First-principles data

r2SCAN predicts that NaLi2AuI4 (sodium lithium gold iodide) (I-42m) (lattice fixed to that of NaLi2AgI4) has a mean distance to the nearest neighbour of 2.835 Å and a mean distance from the Au site to its 4 nearest neighbours of 2.825 Å. HSE06 gives HfTi2O (hafnium titanium oxide) (Cmmm) (remark: without LO-TO splitting) a highest zone-center phonon frequency of 555 cm⁻¹. HISS gives BaNb2O6 (Pbam) (remark: without LO-TO splitting) a highest zone-center phonon frequency of 883 cm⁻¹. r2SCAN+D3(BJ)-ATM+SOC gives Y2CSe (R-3m) a density of states within about 0.4 eV of the Fermi level of 0.056 states/eV per atom. PBEsol predicts that Ca4Bi2O (I4/mmm) has a volume of 26 Å³ per atom. LDA predicts that Ca2AuP (calcium gold phosphide) (Fm-3m) has a Poisson's ratio (Hill average) of 0.263, a longitudinal speed of sound in a polycrystal of 4.430 km/s, a transverse speed of sound in a polycrystal of 2.512 km/s and an elastic Debye temperature of 300.8 K. r2SCANh gives BeHg3S2Se2 (Fmm2) (-1% biaxial strain in the (001) plane) a computed band gap of 1.0 eV. r2SCAN gives Nb2Pt (I4/mcm) (remark: without LO-TO splitting) a highest zone-center phonon frequency of 264 cm⁻¹. PET-OMAD-S (machine-learned potential) predicts that HfRh2Pd (P4/mmm) has a formation energy of -0.8 eV per atom. PBEsol gives Li4Sr3SnPbN6 (Cm) a lowest optical phonon at the zone centre (negative if imaginary) of -39.64 cm⁻¹. r2SCAN gives CsAgSi2 (cesium silver silicide) (P4_2/mmc) (remark: doubtful) a hole mass (harmonic mean over directions) of 0.745 m_e. HSE06 predicts that W4AuSnC2 (tungsten gold tin carbide) (P-6m2) has a computed band gap of 0.0 eV. r2SCAN gives HgGa4Sb4Te (R3m) (uniaxial strain ∥ [11-20]: -2%) a volume of 30 Å³ per atom. HSE06 predicts that HfZrC (hafnium zirconium carbide) (Pmn2_1) has a computed band gap of 0.0 eV. LDA gives Rb2PbZn2S4 (rubidium lead zinc sulfide) (C2/m) a computed band gap of 1.4 eV. PBEsol gives Zn2Cd5Te7 (zinc cadmium telluride) (Imm2) (remark: doubtful) a mean electronic relative permittivity of 9.098 and a long-wavelength refractive index (mean over directions) of 3.016. HSE06 gives Pd8Te (palladium telluride) (I4/mmm) (uniaxial strain ∥ [001]: -2%) a volume of 15 Å³ per atom. r2SCAN gives Ti2GeSi (Amm2) a density of 4.667 g/cm³, a mean distance to the nearest neighbour of 2.592 Å, a lattice constant a of 6.393 Å, a lattice constant b of 3.555 Å, a lattice constant c of 6.152 Å and a mean distance from the Ti site to its 10 nearest neighbours of 2.910 Å. mBEEF gives Pt2PdAl intermetallic (P4/mbm) a volume of 14 Å³ per atom. r2SCAN+SOC predicts that CaSr4 intermetallic (R-3m) has a formation energy of 0.0 eV per atom. HSE06 gives LuCuO2 (lutetium copper oxide) (R-3m) ((10-10) plane strained biaxially by -1%) (remark: without LO-TO splitting) a highest zone-center phonon frequency of 701 cm⁻¹. PBEsol gives ScZn2 intermetallic (P-62m) a density of states within about 0.4 eV of the Fermi level of 0.538 states/eV per atom and an energy relative to the P6/mmm structure of 12.45 meV/atom. HISS gives La4S4TeSe (C2/m) a volume of 35 Å³ per atom. rSCAN gives Rb2TiCl4Br2 (I4/mmm) (remark: doubtful: it includes the strain energy of another functional's geometry) a formation energy of -2.0 eV per atom. r2SCAN predicts that Pb2GeSn (P3m1) has a volume of 35 Å³ per atom. r2SCAN+D3(BJ) predicts that InGaSeTe (P3m1) ((0001) plane strained biaxially by -1%) has a lattice constant a of 4.000 Å, a lattice constant c of 17.12 Å, a density of 5.478 g/cm³, a mean distance to the nearest neighbour of 2.620 Å, a shortest distance from Se to its first shell of neighbours of 2.542 Å and a longest distance from Se to its first shell of neighbours of 2.640 Å. HSE06 gives Cs2SiGeH6 (Pm) a computed smallest direct gap of 3.198 eV. AM05 predicts that Al2GaB2P5 (Cm) has an energy of mixing from Al3B2P5 and Ga3B2P5 in the Imm2 structure of -1.142 meV/atom. PBE0 predicts that monoclinic Cu2SiS3 (Cc) has a computed smallest direct gap of 3.232 eV. Experimentally, it has a band gap of 2.56 eV (powder). MACE-MPA-0 (machine-learned potential) gives BaRuCoAs2 (barium ruthenium cobalt arsenide) (I-4m2) a bulk modulus of 78 GPa. PBEsol gives Al5P3Bi2 (R3m) a bulk modulus of 62 GPa. rev-vdW-DF2 gives ZrAgGa2 intermetallic (P4/mmm) (under 6 GPa pressure) a density of states within about 0.2 eV of the Fermi level of 0.349 states/eV per atom and a mean Fermi velocity of 6.340 10⁵ m/s.